Computed values

According to optB88-vdW, S2W3 in I4/mmm, No. 139 has an average volume per atom of 16.8 Å³/atom. At the HSEsol level, F6NiPt in P312, No. 149 shows a calculated band gap of 3.90 eV. At the OFR2 level, Ag8Pb in I4/mmm, No. 139 (on the lattice of Ag8Ga) shows a N(E) within ~0.2 eV of EF of 0.231 states/eV per atom. At the AM05 level, Co3Pt2 in P-3m1, No. 164 (+0.75% biaxial strain in the (0001) plane) shows a N(E) within ~0.2 eV of EF of 1.024 states/eV per atom, a spin polarisation near the Fermi level of -39.11 % and a highest spin moment of any atom of 1.833 μB. At the SevenNet-l3i5 (machine-learned potential) level, Ag2LiSb2Yb in P-3m1, No. 164 (+1.5% biaxial strain in the (0001) plane) shows an average volume per atom of 23.5 Å³/atom. According to r2SCAN, tongbaite (trichromium dicarbide) (at 4.5 GPa) has a distance from Cr to its farthest first-shell neighbor of 2.096 Å and a relative change in volume ΔV/V0 of -1.298 %. According to HSE06+D3(BJ), plumbic oxide in Fm-3m, No. 225 has a N(E) within ~0.2 eV of EF of 0.174 states/eV per atom and a mean Fermi speed of 2.147 10⁵ m/s. Measurements on ZnS (P63mc) find a bulk modulus of 80 GPa (energy-dispersive x-ray diffraction in a diamond anvil cell). According to LDA, wurtzite zinc monosulfide has a bulk modulus B of 94 GPa. According to r2SCAN, ILi6O5P in F-43m, No. 216 (+2% biaxial strain in the (001) plane) has a calculated direct band gap of 6.037 eV. At the PBEsol level, BaSrCaPbSe4 in P-1 (P-1 order) (remark: doubtful: it relaxed to a cell whose proportions differ from the given one's by over 8%) shows an average volume per atom of 29.7 Å³/atom. In experiments on unstrained BaZrO3 (cubic perovskite, Pm-3m), the smallest direct gap is 5.3 eV (Gamma-Gamma). At the mBEEF level, barium zirconium oxide in R-3, No. 148 (on the lattice of SrZrO3) shows a calculated direct band gap of 5.273 eV. Measurements on unstrained CrB2 (P6/mmm) find a volume of 7.82 Å³/atom (diffraction). At the vdW-DF2 level, AlB2-type CrB2 in P6/mmm (+2% biaxial strain in the (0001) plane) (remark: doubtful: it relaxed to a cell whose proportions differ from the given one's by over 8%) shows an average volume per atom of 8.2 Å³/atom. According to mBJ, calcium dicarbide in I4/mmm, No. 139 (+1.5% biaxial strain in the (001) plane) has a calculated band gap of 2.74 eV. At the HSE06 level, AlCu6Ti5 in Immm, No. 71 shows a net spin moment of 0.44 μB/atom. In experiments on CoPt3 (Pm-3m), the ordered moment is 1.64 μB (L1_2 ordered, for Co, bulk, chemically ordered, polarized neutron scattering). In experiments on CoPt3 (phase not stated), the magnetic anisotropy constant is 0.38 MJ/m³ (uniaxial perpendicular Ku, polycrystalline MBE film grown on silica at 300 C). According to WC, CoPt3 in Pm-3m has a N(E) within ~0.2 eV of EF of 1.377 states/eV per atom, a mean Fermi speed of 3.336 10⁵ m/s, a spin polarisation near the Fermi level of -39.68 %, a highest spin moment of any atom of 1.873 μB, a magnetocrystalline anisotropy energy (positive for an easy axis) of 0.000 meV/atom and a volumetric magnetocrystalline anisotropy Kmc (positive for easy axis, negative for easy plane) of 0.000 MJ/m³. At the r2SCAN level, BaRu2Sb2 in I4/mmm, No. 139 shows a ΔEf of -0.54 eV/atom. According to PBEsol, a two-dimensional crystal of indium(II) selenide (-0.8% uniaxial strain along a shortest lattice vector) has a conduction-band effective mass of 0.18 mₑ. At the PET-OMat-S (machine-learned potential) level, MnGa2Al6 in P-62m (P-62m order with 67% unlike pairs) (remark: not the ground state) shows an average volume per atom of 15.8 Å³/atom. According to PET-OMat-S (machine-learned potential), Ru4Co3 in I4/mmm has a minimum optical phonon frequency ω_min at the Γ point (imaginary modes negative) of 90.89 1/cm. At the LDA level, AlMgNbRu in F-43m, No. 216 shows a minimum optical phonon frequency ω_min at the Γ point (imaginary modes negative) of 192.6 1/cm. According to PBEsol, Ga3TiZr2 in P4/mmm, No. 123 (remark: doubtful: the cell is unstable against strain in DFT) has an elastic constant C11 of 78.91 GPa, an elastic constant C12 of 167.4 GPa, an elastic constant C13 of 96.25 GPa, an elastic constant C33 of 171.5 GPa and an elastic constant C44 of 26.23 GPa. According to PBE+U, CuF3MnO in P21, No. 4 has an average volume per atom of 12.8 Å³/atom. At the MACE-MPA-0 (machine-learned potential) level, AgCo2Mg6 in P-3m1, No. 164 shows a Voigt–Reuss–Hill shear modulus of 21.89 GPa, an E_Hill of 58.49 GPa, an elastic constant C11 of 103.3 GPa, an elastic constant C12 of 44.85 GPa, an elastic constant C13 of 29.16 GPa and an elastic constant C33 of 121.3 GPa. At the r2SCAN level, Li2SeTa2Te3 in P3m1, No. 156 shows a hole conductivity effective mass (directional harmonic mean) of 0.731 mₑ, a Voigt–Reuss–Hill shear modulus of 39.45 GPa, an E_Hill of 96.91 GPa, an elastic constant C11 of 130.6 GPa and an elastic constant C12 of 31.39 GPa.